Simulation summary

With DFT (LDA), we obtain for Al5PAs2Sb2 [Cm] a ΔE_f of -0.37 eV/atom.
Calculations on Ga2PAs [Pmn21] (+2% (001) biaxial strain) with DFT-PBEsol yield a hole effective mass (harmonic mean over directions) of 0.125 m_e, a strain energy per atom of 6.425 meV atom⁻¹ and a mean in-plane stress (negative in compression) of 2.360 GPa.
When unstrained SiO2 (P42/mnm) is measured, the optical gap is 8.75 eV (single crystal, 290 K, optical absorption threshold). Calculations on SiO2 [Fd-3m] (+1.2% uniaxial strain along [001]) with B3LYP yield a calculated smallest direct gap of 7.315 eV.
Calculations on Tl2BrCl [P4/mmm] with DFT-PBE yield a bulk modulus B_0 of 21 GPa.
Calculations on AlCuCl2Br2 [Cm] with PET-OMAD-S+D3(BJ) (machine-learned potential) yield a ΔE_f of -1.06 eV/atom.
Calculations on Cd4MgO5 [Cm] with DFT-PBEsol yield a V/N of 15.2 A^3/atom.
With PET-OMat-S (machine-learned potential), we obtain for SnGeSi4 [Imm2] (remark: without LO-TO splitting) a highest Γ-point phonon frequency of 451 cm⁻¹.
Calculations on WTiO5 [Pmn21] with DFT-PBEsol yield a V/N of 13.1 A^3/atom.